First-principles data

| Crystal | Symmetry | System | experiment | Functional | Remark | Result |
|---|---|---|---|---|---|---|
| Ba2Si5N8(1 0 1) surface | Pmn2_1, orthorhombic | - | - | r²SCAN | may be polar | surface energy 2.0 J/m^2 |
| 4H-GaN | P63mc | temperature: 300 | GaN (wurtzite, P63mc): thermal conductivity 215 W/(m K) (in the basal plane, low defect density, natural isotopes) | r²SCAN | - | phonon thermal conductivity κph in the direction where it is highest, from the Boltzmann equation with r2SCAN at 300 K 184.31 W/(m K); isotope-pure κph at T = 300 K, averaged over directions (BTE, r2SCAN) 244.52 W/(m K); four-phonon contribution to the total scattering rate of heat-carrying phonons at 300 K (BTE, r2SCAN) 5.0 %; mean free path above which phonons carry half of the heat at 300 K (Boltzmann transport, r²SCAN) 285.8 nm; a-axis lattice thermal conductivity at 300 K (r2SCAN, phonon BTE) 184.31 W/(m K); b-axis lattice thermal conductivity at 300 K from the Boltzmann transport equation with r2SCAN 184.31 W/(m K) |
| Zr2WN2 | P4/nmm, tetragonal | - | - | r²SCAN | - | theoretical density 10.11 g/cm^3; energy of cohesion 7.32 eV atom⁻¹; N(EF) 0.209 per eV per atom |
| ZnSc12N13(5 1 0) surface | I4/m, tetragonal | - | - | r²SCAN | - | surface energy 1.3 J/m^2 |
| wakefieldite (YVO4) | - | temperature: 300 | thermal conductivity 12.1 W/(m K) (along c, 295 K, quasi-one-dimensional flash method) | r²SCAN | - | c-axis lattice thermal conductivity at 300 K from the Boltzmann transport equation with r2SCAN 11.52 W/(m K) |
| LiYMgWN4 | Pc | - | - | PBEsol | - | maximum longitudinal piezoelectric constant e33 2.40 C m⁻²; maximum longitudinal piezoelectric coefficient d33 54.9 pC/N; highest longitudinal piezoelectric g constant 203.9 mV m/N; maximum shear piezoelectric coefficient 70.0 pC/N; dh 17.6 pC/N; maximum electromechanical coupling coefficient k_t² 29.5 % |
| La4O4(O2)3 | C2/m | no spin | - | r²SCAN+rVV10 | - | volume per atom 15 Å³ per atom |
| LiMn3Ge2Te6 | R-3m, rhombohedral | - | - | r²SCAN | - | volume per atom 25 Å³ per atom |
| LuAgV2Te4 | P2_1/m, monoclinic | - | - | HSE06 | - | calculated band gap Eg 1.7 eV |
| Y3C12P2 | P-3m1, trigonal | spin-orbit: if heavy | - | r²SCAN | - | ρ(300 K) for 8 nm × 8 nm wire (r2SCAN, SOC-corrected where applicable) 28.6 μΩ-cm |
| BaNb2Te4 | Pbcm, orthorhombic | - | - | HSE06 | - | calculated band gap Eg 0.9 eV |
| HgZn2Al3 | P-3m1 | - | - | r²SCAN | - | magnetization M 0.0 μ_B/atom |